Computed values

In2O3 in Pnnm / PBEsol / bulk modulus B: 113 GPa [experiment: In2O3 (Ia-3): bulk modulus = 194 GPa (powder, XRD equation of state)]
Rb2MgZn2Se4 in C2/m / PBEsol / bulk modulus B: 30 GPa